First-principles data

crystal, space group, case, theory, volume [Å³ per atom], experiment
tetragonal CaMgSe2, P4/mmm, -, r2SCAN meta-GGA, 23.6, -
Ta2NbPt, P4/mmm, -, HSE06 hybrid DFT, 17.0, -
cubic Zn4SiGeO8, F-43m, -, rigid-ion Morse (force field), 9.7, -
La10MgCd, I4/mmm, -, DFT (PBEsol), 32.2, -
rhombohedral Y2In2S, R-3m, -1% biaxial strain in the (0001) plane, PET-MAD-S 1.6 (machine-learned potential), 26.0, -
tetragonal CaAuZn3, I4mm, -, SOGGA11, 20.9, -
W3V2C5, P-6m2, -, r2SCAN meta-GGA, 10.0, -
NaCl-type strontium selenide, -, -, WC, 30.0, volume = 30.23 Å³/atom (diffraction)
L12 FePd3, Pm-3m, -, EAM (force field), 14.0, -
rhombohedral Pt (platinum), R-3m, -, HSE06 hybrid DFT, 15.2, Pt (Fm-3m): volume = 15.08 Å³/atom (diffraction)
orthorhombic In3BP4, Pmm2, -, DFT (PBEsol), 21.2, -
rock-salt GaN, Fm-3m, +3% biaxial strain in the (110) plane, GFN1-xTB (tight binding), 11.4, unstrained GaN (P63mc): volume = 11.52 Å³/atom (diffraction)
tetragonal ordered Hg0.75Zn0.25Se, I-42m, -, HSE06 hybrid DFT, 27.7, -
alpha-nitrogen, Pa-3, at 1 GPa, r2SCAN+D4, 18.0, -
rhombohedral Ba2Mg3Ge, R-3m, -, HSE06 hybrid DFT, 30.1, -
tetragonal NbZr2CN2, I4mm, -, r2SCAN meta-GGA, 11.9, -
triclinic Cd2SiGePSbAs2, P1, -, HSE06 hybrid DFT, 25.3, -
monoclinic TiNbS3Se, Cm, -, rVV10, 20.5, -
monoclinic ordered Si0.75Sn0.25, C2/m, -, PET-MAD-S 1.6 (machine-learned potential), 23.5, -
tetragonal SrZn2MgGa, I4mm, -, r2SCAN meta-GGA, 22.2, -
rhombohedral In2Al3As4Bi, R3m, -, PET-OMAD-S (machine-learned potential), 26.7, -
hexagonal Cu2Zn4AlSi, P-6m2, -, SevenNet-l3i5 (machine-learned potential), 14.7, -
α-Sn, Fd-3m, -, MS1, 35.2, volume = 34.19 Å³/atom (diffraction)
tetragonal TaTi2W3, P4/mmm, -, r2SCAN meta-GGA, 16.2, -
trigonal Sr2PbSe3, P-3m1, -, vdW-DF-cx, 30.1, -
hexagonal MgGeO2, P6_3mc, -, rVV10, 14.2, -
monoclinic TiAl7, P2/m, -, BEEF-vdW, 16.3, -
orthorhombic ZnTiO3 (zinc metatitanate), Pnma, -, r2SCAN meta-GGA, 9.9, -
wurtzite gallium phosphide, P6_3mc, -, PBEsol+D3(BJ), 19.9, GaP (F-43m): volume = 20.24 Å³/atom (diffraction)
tetragonal SrNb2Si2C, P4/mmm, -, DFT (PBEsol), 17.6, -
tetragonal Rb2AuH5, I4mm, -, HISS+SOC, 19.9, -
Mg2SiO4, Fd-3m, -2.4% biaxial strain in the (001) plane, r2SCAN meta-GGA, 9.1, unstrained Mg2SiO4 (Fd-3m): volume = 9.36 Å³/atom (diffraction)